Compound & Space group & Case & Functional & Atomic volume [Å3/atom] & measured \\
\hline
zinc-blende SiGe & F-43m & - & AM05 & 21.5 & - \\
TiV3O8 & #10 & - & PET-OMat-S (machine-learned potential) & 10.4 & - \\
Eu2Fe17C3 & #166 & - & PBE+U & 12.5 & - \\
cubic SrSnO3 & - & - & SCAN & 13.4 & SrSnO3 (Pnma): volume 13.07 Å³/atom (diffraction) \\
YGa2 & #191 & +3% uniaxial strain parallel to [0001] & LAK & 22.0 & unstrained YGa2 (P6/mmm): volume 21.05 Å³/atom (diffraction) \\
PtCuGe2 & #58 & - & RPBE & 17.1 & - \\
Zn3GaN & #221 & - & PET-OMAD-S (machine-learned potential) & 14.0 & - \\
RuNiGe2 & #26 & - & GGA-PBEsol & 13.8 & - \\